Li2BeH4 (P21/c): calculated and measured properties

Volume
- calculated, r2SCAN: 8.39 Å³/atom
- experiment: 8.76 Å³/atom (293 K, diffraction)